crystal, space group, system, experiment, method, remark, result
TlGd7Mo12O48, No. 8, -, -, HSE06 hybrid DFT, -, calculated band gap with spin-orbit coupling 4.06 eV
TmTaO4, P2/c, -, -, HSE06 hybrid DFT, 4f levels left out, calculated least direct gap 6.10 eV; calculated band gap with spin-orbit coupling 5.65 eV
La2CCl, R-3m, -, volume 23.54 Å³/atom (diffraction), r2SCAN meta-GGA, -, volume 23.7 Å³ per atom
Rh2O3, No. 167, -, "Rh2O3 (III, Pbca): band gap 1.2 eV", r2SCAN meta-GGA, -, calculated least direct gap 1.20 eV
GeSi26C27, No. 216, (110) face, -, r2SCAN meta-GGA, -, surface energy 3.19 J/m²
Ca3Ta4O12F2, No. 166, -, -, r2SCAN meta-GGA, -, shear modulus 97 GPa; Young's modulus 239 GPa
Ga8As7N, F-43m, -, -, HSE06 hybrid DFT, -, net magnetic moment 0.00 μB per atom
Ti2NbMo2, No. 166, -, -, r2SCAN meta-GGA, 49% if the elements aren't told apart, share of the equilibrium shape on its main form of face 26 %
Cu2ZnIn2S5, No. 20, (051) face, -, r2SCAN meta-GGA, -, surface energy 0.56 J/m²
Na4AgCl5, No. 71, -, -, r2SCAN+rVV10, -, density 2.93 g/cm³; energy above competing phases 5 meV/atom; cohesive energy 3.27 eV/atom
Zn2AsN3, Cmc21, -, -, r2SCAN meta-GGA, -, calculated least direct gap 2.11 eV
Cu2Au6Ga, No. 136, -, -, r2SCAN meta-GGA, -, density 15.95 g/cm³; energy above competing phases 13 meV/atom; cohesive energy 3.53 eV/atom; states at Fermi level 0.30 per eV per atom
Nb3VS6, No. 182, -, -, r2SCAN meta-GGA, -, bulk modulus 98 GPa
Ca2LaGa4, No. 71, -, -, r2SCAN meta-GGA, -, net magnetic moment 0.00 μB per atom
IrTaO4, I41md, "neutral O vacancy, O-rich", -, r2SCAN meta-GGA, -, formation energy 4.10 eV
Nb4N5, I4/m, interstitial F, -, r2SCAN meta-GGA, -, binding energy of one added F atom 0.03 eV; volume that one added F atom takes up 6.9 Å³; change of the cell's net moment with one F atom added 0.00 μB
TbBi2O4Br, No. 123, -, -, r2SCAN meta-GGA, -, bulk modulus 75 GPa
Mg2In2Te5, No. 164, -, -, r2SCAN+rVV10, -, energy of the cheapest swap of two unlike atoms 0.05 eV
Zr3P, No. 86, (101) face, -, r2SCAN meta-GGA, -, work function 3.46 eV
ScAuAl, P-62c, -, -, r2SCAN+rVV10, -, elongation of the equilibrium shape 1; flatness of the equilibrium shape 1.083; mean surface energy of the equilibrium shape 1.69 J/m²; formation energy of a 5 nm particle -0.571 eV per atom
Ta4FeCu, No. 124, -, -, r2SCAN meta-GGA, -, net magnetic moment 0.00 μB per atom
Ba2VO4, P21/c, -, -, r2SCAN meta-GGA, -, bulk modulus 69 GPa
RbSc3S4, P63/mmc, -, -, r2SCAN meta-GGA, -, net magnetic moment 0.00 μB per atom
ScZr2N3, No. 164, -, -, r2SCAN+rVV10, -, density 6.34 g/cm³; energy above competing phases 13 meV/atom; cohesive energy 7.22 eV/atom; states at Fermi level 0.26 per eV per atom